Task: estimate the rev-vdW-DF2 result for SrFI (P4/nmm) (remark: doubtful).
Answer: mh* (harmonic average over directions) 0.894 m₀

Task: estimate the DFT (PBEsol) result for rock-salt SrS (Fm-3m).
Answer: mh* (harmonic average over directions) 0.498 m₀, isotropic shear modulus μ (Hill approximation) 34.59 GPa, E_Hill 85.28 GPa, C11 122.9 GPa and C12 18.35 GPa

Task: estimate the optB88-vdW result for NaCl-type calcium selenide (+2.25% uniaxial deformation along [001], cell otherwise fixed).
Answer: mh* (harmonic average over directions) 0.401 m₀, strain energy per atom 4.337 meV/atom and stress along the uniaxial loading direction (positive for tension) 2.272 GPa

Q: What does DFT (PBEsol) give for HfSiC2 (P3m1, no. 156)?
A: The mh* (harmonic average over directions) is 0.916 m₀.

Task: estimate the DFT (PBEsol) result for MgZn2S2Te (P3m1, no. 156) (with the lattice vectors of CdZn2S2Te).
Answer: mh* (harmonic average over directions) 0.255 m₀

Q: What does DFT (PBEsol) give for rutile GeO2 (P42/mnm) (at 6 GPa)?
A: The mh* (harmonic average over directions) is 1.242 m₀, the isotropic shear modulus μ (Hill approximation) is 133.9 GPa, the E_Hill is 343.1 GPa, the C11 is 319.7 GPa and the C12 is 219.7 GPa.
Experiment gives GeO2 (P42/mnm) at ambient pressure a C11 of 337.2 GPa (single crystal, ultrasonics) and a C12 of 188.2 GPa (single crystal, ultrasonics). Experiment gives GeO2 (tetragonal, P42/mnm) at ambient pressure a shear modulus of 150 GPa and a Young's modulus of 378 GPa.

Task: estimate the PBE+D3(BJ) result for ordered BaSe0.25S0.75 (Pm-3m, no. 221).
Answer: mh* (harmonic average over directions) 0.463 m₀

Q: What does PBEsol+D3(BJ) give for ordered Ga0.5Al0.5Sb (P-4m2, no. 115) ((001) biaxial strain, ε = -1.2%)?
A: The mh* (harmonic average over directions) is 0.115 m₀, the strain energy per atom is 2.171 meV/atom and the average in-plane normal stress (+ tensile, − compressive) is -1.054 GPa.

Task: estimate the DFT-LDA result for rock salt calcium telluride.
Answer: mh* (harmonic average over directions) 0.289 m₀

Q: What does DFT-LDA give for Li4ClF3 (Pm-3m, no. 221)?
A: The mh* (harmonic average over directions) is 1.117 m₀.

Task: estimate the PW91 result for NaCl (sodium chloride).
Answer: mh* (harmonic average over directions) 1.305 m₀

Q: What does DFT-LDA give for ordered Sc0.5Al0.5N (P-4m2, no. 115)?
A: The mh* (harmonic average over directions) is 1.846 m₀.

Task: estimate the PBEsol+SOC result for β-Li3N (P63/mmc).
Answer: mh* (harmonic average over directions) 1.189 m₀

Task: estimate the MS2 result for calcite (calcium carbonate).
Answer: mh* (harmonic average over directions) 2.743 m₀

Q: What does DFT-LDA give for zinc-blende GaP (F-43m)?
A: The mh* (harmonic average over directions) is 0.207 m₀.
Experiment gives GaP (F-43m) a hole mass of 0.6 m_e (single value).

Task: estimate the DFT (PBEsol) result for cubic boron arsenide ((001) biaxial strain, ε = +1.5%).
Answer: mh* (harmonic average over directions) 0.219 m₀, strain energy per atom 5.695 meV/atom and average in-plane normal stress (+ tensile, − compressive) 4.410 GPa